Simulation summary

silver bismuth selenide Ag3BiSe4 (C2/m, monoclinic), Se-site Sb (Sb_{Se}) (next to 4 Ag and 2 Bi), 1 out of 16 by mBEEF (remark: doubtful: it includes the strain energy of another functional's geometry) => substitutional energy 0.37 eV
Pt8Ag (P-31m), (0001) surface, 13.6 Å film by rVV10 (remark: doubtful) => average DOS within approximately ±0.2 eV of the Fermi level 1.619 states/eV per atom
MgV2O2F8 (C2/m, monoclinic) by r²SCAN+rVV10 => formation energy from the elements -3.14 eV per atom
scandium gallium aluminum nitride Sc2GaAl5N8 (Cm, monoclinic), neutral Ga self-interstitial (Ga_{i}), 32-atom supercell, elemental reference states by TPSS (remark: doubtful: it includes the strain energy of another functional's geometry) => E_form 7.83 eV
V5Mo (P-3m1), Hf substituting for V (site 1 of 3), 1 in 30 by PBEsol => substitutional energy 0.95 eV
intermetallic Zr5VRu4 (P4/mmm, tetragonal) by r2SCAN (remark: not the ground state; doubtful) => V/N 17.5 Å3/atom
Al4P3As (Amm2) by PBEsol+D3 => theoretical largest spacing between adjacent energy levels near the Fermi level 1.231 eV, theoretical HOMO-LUMO energy gap ΔEHL 1.231 eV
intermetallic Cr8Ru (I4/mmm, tetragonal), (110) surface, thickness t = 12.1 Å by MACE-MPA-0 (machine-learned potential) => surface energy 2.96 J/m2
intermetallic V6CrGa (Pm-3, cubic) by MACE-MPA-0 (machine-learned potential) => V/N 13.1 Å3/atom
Sc8C2N2Se3S (C2/m) by PBEsol => V/N 15.1 Å3/atom
lutetium copper oxide LuCu2O4 (I41/a, tetragonal) by BEEF-vdW => total magnetic moment per atom 0.13 μB per atom
PrAlH6 (R-3m), (11-20) surface, 12.6 Å film by HSE06 => maximum spin magnetic moment on a single atom 1.901 μB
Au2Cu2Sn3Bi (P3m1), neutral Cu-on-Au antisite (next to 3 Bi, 2 Cu and 3 Sn), 32-atom cell by r2SCAN => average outward breathing displacement of the defect's nearest neighbours -0.080 Å, displacement d_max of the most displaced host atom 0.115 Å
silver copper indium telluride AgCuIn2Te4 (I-42m, tetragonal), Ag-site Zn (Zn_{Ag}), 1 out of 4 by vdW-DF3-opt2 (remark: doubtful: it includes the strain energy of another functional's geometry) => substitutional energy -0.11 eV
Mo4GaGeC2 (P-6m2, hexagonal), (11-20) surface, thickness t = 7.7 Å by PET-OMAD-S (machine-learned potential) => surface energy 2.28 J/m2
intermetallic SrRhZn (P4/nmm, tetragonal), (100) surface, thickness t = 4.5 Å by r²SCAN+rVV10+SOC => workfunction 2.97 eV
MgScNO (P4/mmm, tetragonal), neutral O monovacancy (V_{O}), 32-atom supercell, elemental reference states by r2SCAN => E_form 7.06 eV
Sr2AgO2Br (R-3m, rhombohedral), (11-20) surface, thickness t = 6.0 Å by WC => surface energy 0.73 J/m2
Sc2Rh5CuB2 (P4/mbm), C substituting for B, 1 in 8 by HSE06 => substitutional energy 1.96 eV
intermetallic Y5Ni2Sn (Fmmm, orthorhombic), neutral Y monovacancy (V_{Y}) (14-fold site), 32-atom supercell, elemental reference states by PBEsol => E_form 1.42 eV
nickel silicide Ni2Si3 (P63/mmc, hexagonal), Ni-site Pt (Pt_{Ni}), 1 out of 12 by OFR2 => average DOS within approximately ±0.4 eV of the Fermi level 0.275 states/eV per atom
La2Ir4GeAs3 (P-4m2), neutral La vacancy, 30-atom cell, from the pure elements by PBEsol => E_form 4.78 eV
intermetallic Rh2NiIn3 (P-3m1, trigonal) by WC => theoretical E_gap 0.00 eV
lead selenide PbSe (P63/mmc, hexagonal), (11-20) surface, thickness t = 8.4 Å by BLYP (remark: doubtful: it includes the strain energy of another functional's geometry) => surface energy 0.13 J/m2
strontium calcium manganese selenide SrCaMnSe3 (Cmcm, orthorhombic), neutral Se monovacancy (V_{Se}) (6-fold site), calculated in a cell of 36 atoms by HSE06 (remark: not the ground state) => theoretical largest spacing between adjacent energy levels near the Fermi level 1.418 eV, theoretical HOMO-LUMO energy gap ΔEHL 1.418 eV, total spin moment ms of the cell 30 μB, maximum spin magnetic moment on a single atom 4.513 μB
niobium vanadium carbide NbVC (P3m1, trigonal), neutral C monovacancy (v_{C}) (next to 6 V), 36-atom supercell, elemental reference states by r²SCAN+SOC => E_form 3.25 eV
K2PtCl6-type Rb2HfCl6, (111) surface, thickness t = 11.7 Å by HSE06 => E_vac − E_CBM 2.23 eV
Cu3SbS4 (Pmn21), Bi substituting for Cu (site 1 of 2), 1 in 12 by r2SCAN => unit cell dimension a 7.731 Å, lattice parameter b 6.615 Å, cell parameter along the c axis 6.340 Å, mean dopant-site bond length (CN = 4) 2.726 Å, relative change in mean atomic volume 4.706 %
lanthanum iron aluminum oxide La2FeAlO6 (R-3, rhombohedral), neutral Al-on-Fe antisite (Al_{Fe}), calculated in a cell of 40 atoms by PBEsol+DMFT (remark: not the ground state) => maximum long-time d-shell magnetic moment in the paramagnetic phase 4.685 μB, highest instantaneous on-site magnetic moment of the d electrons 4.713 μB
intermetallic NbCo6Al5 (Cmmm, orthorhombic) by HSE06 => total magnetic moment per atom 0.31 μB per atom
intermetallic TaNbAu (P4/nmm, tetragonal) by HSE06 => V/N 17.6 Å3/atom
ordered GaP0.5As0.5 (R-3m, rhombohedral), (11-20) surface, thickness t = 9.8 Å by HSE06 => theoretical E_gap 1.32 eV [expt.: bulk GaP0.5As0.5 (alloy, F-43m): band gap = 2.0 eV (300 K)]